Simulation summary

Ge1 N8 Sn5 (space group Pm) / DFT-PBE (remark: doubtful: it includes the strain energy of another functional's geometry) / ΔHf 0.30 eV per atom
Cd1 Ge1 Se2 (space group R3m), 2D form, 4 ML / DFT-r2SCAN (remark: doubtful) / workfunction 6.33 eV
β-BiI (space group C2/m) / r2SCAN+D3(BJ) / calculated bandgap energy 0.99 eV; vs lab value: band gap 0.12 eV (at 316 K, by angle-resolved photoemission, on a single crystal)
Al8 Co1 Lu2 (space group Cmmm), Nb(Lu), substituted fraction x = 1/6 / DFT-PBE (remark: doubtful: it includes the strain energy of another functional's geometry) / substitution energy 0.63 eV
AuGa (space group Pnma), (001) surface, 9.4 Å film / DFT-r2SCAN / workfunction 4.29 eV
Mo1 N2 Nb1 (space group Pmm2) / LDA (VWN) / DOS near EF (about ±0.4 eV) 0.398 states/eV per atom
CaCl2-type TiO2 (space group Pnnm), H(O), doped with 6.25% hydrogen and biaxially strained by -1.5% in the (100) plane / DFT-PBE (remark: doubtful) / net μ_spin per cell 0.156 μB / largest local spin magnetic moment μ_spin 0.021 μB
Ge2Sb2SeS4 (space group Cm) / DFT-PBE (remark: doubtful: it includes the strain energy of another functional's geometry) / ΔHf -0.21 eV per atom
As1 Nb1 (space group P-6m2), Ta(Nb), substituted fraction x = 1/18 / DFT-PBE / DOS near EF (about ±0.4 eV) 0.286 states/eV per atom
BaAg2SnS4 (space group I222), (010) surface, 3.6 Å film / WC (remark: doubtful: it includes the strain energy of another functional's geometry) / surface energy per unit area 0.28 J/m2
CdO (space group F-43m) / AM05 / volume 16.1 Å³ per atom; vs lab value: CdO (Fm-3m): volume 12.95 Å³/atom (diffraction)
InAlN2 (space group I-42d) / rev-vdW-DF2 / calculated Eg (direct) 1.436 eV; vs lab value: Al0.5In0.5N (alloy, wurtzite, P63mc): optical gap 2.56 eV (film, sputtered on sapphire, degenerate n-type 10^20-10^21 cm-3, Burstein-Moss shifted)